rev-vdW-DF2 run on CdI2-type Br2Fe (space group No. 164), +2% uniaxial strain along [11-20], other dimensions held finished: electronic density of states near the Fermi level (within about 0.2 eV) = 0.989 states/eV per atom, mean carrier speed at the Fermi energy = 1.170 10⁵ m/s, spin polarization around the Fermi energy = -100 %, maximum local spin moment = 3.457 Bohr magnetons, energy difference ΔE with respect to the unstrained lattice = 1.849 meV/atom, σ (uniaxial, tension positive) = 1.226 GPa; vs measured: unstrained Br2Fe (hexagonal, P-3m1): ordered moment 4.4 μB (for Fe, neutron diffraction)
DFT-LDA run on CeSb (space group Fm-3m), +2% biaxial strain in the (001) plane (remark: doubtful) finished: electronic density of states near the Fermi level (within about 0.2 eV) = 3.359 states/eV per atom, spin polarization around the Fermi energy = 94.71 %
DFT-LDA run on Cu3Au3InSn (space group Pmm2) finished: electronic density of states near the Fermi level (within about 0.2 eV) = 0.331 states/eV per atom
DFT-LDA run on Al4N3As (space group P3m1) finished: electronic density of states near the Fermi level (within about 0.2 eV) = 0.135 states/eV per atom
GGA-PBEsol run on MnP (space group No. 194), on the lattice of MnAs finished: electronic density of states near the Fermi level (within about 0.2 eV) = 0.716 states/eV per atom, mean carrier speed at the Fermi energy = 3.217 10⁵ m/s, spin polarization around the Fermi energy = -11.09 %, maximum local spin moment = 2.637 Bohr magnetons; vs measured: unstrained MnP (Pnma): ordered moment 1.3 μB (for Mn)
SCAN run on HfNbN2 (space group P-6m2) finished: electronic density of states near the Fermi level (within about 0.2 eV) = 0.334 states/eV per atom
r2SCAN meta-GGA run on CoCuNb (space group No. 74), -0.8% biaxial strain in the (001) plane finished: electronic density of states near the Fermi level (within about 0.2 eV) = 0.956 states/eV per atom, spin polarization around the Fermi energy = 8.13 %, maximum local spin moment = 1.409 Bohr magnetons
SCAN run on N2TiZr (space group No. 187), started as P-6m2 finished: electronic density of states near the Fermi level (within about 0.2 eV) = 0.277 states/eV per atom
GGA-PBE run on HfN5Ti4 (space group No. 166), -1.5% uniaxial strain along [11-20] finished: electronic density of states near the Fermi level (within about 0.2 eV) = 0.415 states/eV per atom, energy difference ΔE with respect to the unstrained lattice = 3.010 meV/atom, σ (uniaxial, tension positive) = -6.375 GPa
r2SCAN meta-GGA run on Au4CuIn2Sn (space group No. 25) finished: electronic density of states near the Fermi level (within about 0.2 eV) = 0.329 states/eV per atom
PW91 run on Al2Rh (space group No. 123) finished: electronic density of states near the Fermi level (within about 0.2 eV) = 0.423 states/eV per atom, mean carrier speed at the Fermi energy = 7.201 10⁵ m/s
DFT-LDA run on Al6La (space group No. 221) (remark: doubtful: differences from other cells or methods may come from unequal k-meshes, smearings or other settings) finished: electronic density of states near the Fermi level (within about 0.2 eV) = 0.532 states/eV per atom
GGA-PBE run on Ge4TiV (space group No. 22) finished: electronic density of states near the Fermi level (within about 0.2 eV) = 0.424 states/eV per atom
WC run on As2GaIn2Sb (space group No. 164), -2.4% biaxial strain in the (0001) plane, other dimensions held finished: electronic density of states near the Fermi level (within about 0.2 eV) = 0.463 states/eV per atom
GGA-PBE run on PtSi4Zr (space group No. 38) finished: electronic density of states near the Fermi level (within about 0.2 eV) = 0.470 states/eV per atom
GGA-PBEsol run on HfNi2Sb2Sr (space group No. 160), +2% uniaxial strain along [1-100], other dimensions held finished: electronic density of states near the Fermi level (within about 0.2 eV) = 0.209 states/eV per atom, energy difference ΔE with respect to the unstrained lattice = 3.982 meV/atom, σ (uniaxial, tension positive) = 3.067 GPa